Computed values

At the r2SCAN level, BaAsBS4 in C2/m shows a theoretical density of 3.240 g/cm³, an average nearest-neighbor distance of 2.101 Å, a lattice parameter along the a axis of 16.00 Å, a b lattice parameter of 6.146 Å, a lattice parameter c of 7.507 Å and an interaxial angle β in the conventional cell of 102.8 deg.
According to PBEsol, HfTi2Ga in P4/mmm has a theoretical density of 8.473 g/cm³, an average nearest-neighbor distance of 2.874 Å, a lattice parameter along the a axis of 4.065 Å, a lattice parameter c of 4.079 Å and an avg. NN distance at the Ga site (12 neighbors) of 2.878 Å.
According to r2SCAN, B<sub>2</sub>AlInPAs<sub>3</sub> in Cm, #8 has a theoretical density of 4.627 g/cm³, an average nearest-neighbor distance of 2.164 Å, a lattice parameter along the a axis of 14.16 Å, a b lattice parameter of 3.711 Å, a lattice parameter c of 6.411 Å and an interaxial angle β in the conventional cell of 116.8 deg.
At the r2SCAN level, CsBa<sub>2</sub>TlI<sub>6</sub> in R3, #146 shows a theoretical density of 4.106 g/cm³, an average nearest-neighbor distance of 3.481 Å, a lattice parameter along the a axis of 9.108 Å, a lattice parameter c of 23.19 Å and an avg. NN distance at the Cs site (6 neighbors) of 3.900 Å.
At the r2SCAN level, NbW4RuC6 in P-6m2 shows a theoretical density of 13.21 g/cm³, an average nearest-neighbor distance of 2.185 Å, a lattice parameter along the a axis of 2.931 Å, a lattice parameter c of 16.92 Å and an avg. NN distance at the Ru site (6 neighbors) of 2.179 Å.
At the r2SCAN level, RuCuSn in P4/nmm, #129 shows a theoretical density of 10.22 g/cm³, an average nearest-neighbor distance of 2.637 Å, a lattice parameter along the a axis of 3.257 Å, a lattice parameter c of 8.684 Å and an avg. NN distance at the Sn site (14 neighbors) of 2.900 Å.
According to PBEsol, InBi<sub>2</sub>Te in P-1, #2 has a theoretical density of 8.500 g/cm³, an average nearest-neighbor distance of 2.990 Å, a lattice parameter along the a axis of 4.419 Å, a b lattice parameter of 7.185 Å, a lattice parameter c of 9.214 Å and a mean bond length at the Bi site for 6-fold coordination of 3.257 Å.
At the PBEsol level, LiPr<sub>2</sub>O<sub>3</sub>H in Immm, #71 shows a theoretical density of 7.228 g/cm³, an average nearest-neighbor distance of 2.034 Å, a lattice parameter along the a axis of 3.424 Å, a b lattice parameter of 3.659 Å, a lattice parameter c of 12.39 Å and an avg. NN distance at the Pr site (9 neighbors) of 2.482 Å. In the lab, it shows a = 3.51, b = 3.707, c = 12.727 Å (298 K, neutron powder diffraction, on the paper's own axes).
According to r2SCAN, WTi<sub>4</sub>C<sub>5</sub> in I4/m, #87 has a theoretical density of 7.153 g/cm³, an average nearest-neighbor distance of 2.149 Å, a lattice parameter along the a axis of 6.844 Å, a lattice parameter c of 4.316 Å and an avg. NN distance at the W site (6 neighbors) of 2.162 Å.
According to r2SCAN, CsRbNa<sub>2</sub>ZrTiO<sub>6</sub> in Amm2, #38 has a theoretical density of 4.230 g/cm³, an average nearest-neighbor distance of 2.149 Å, a lattice parameter along the a axis of 5.748 Å, a b lattice parameter of 6.013 Å, a lattice parameter c of 11.34 Å and a mean bond length at the Ti site for 5-fold coordination of 1.933 Å.
At the r2SCAN level, AgZn2GaS4 in I-42m shows a theoretical density of 4.419 g/cm³, an average nearest-neighbor distance of 2.328 Å, a lattice parameter along the a axis of 5.553 Å, a lattice parameter c of 10.64 Å and an avg. NN distance at the Zn site (4 neighbors) of 2.348 Å.
At the r2SCAN+D3(BJ) level, Ti<sub>2</sub>Nb<sub>2</sub>SeS in Imma, #74 shows a theoretical density of 6.203 g/cm³, an average nearest-neighbor distance of 2.565 Å, a lattice parameter along the a axis of 4.697 Å, a b lattice parameter of 4.706 Å, a lattice parameter c of 19.02 Å and a mean bond length at the Se site for 5-fold coordination of 2.612 Å.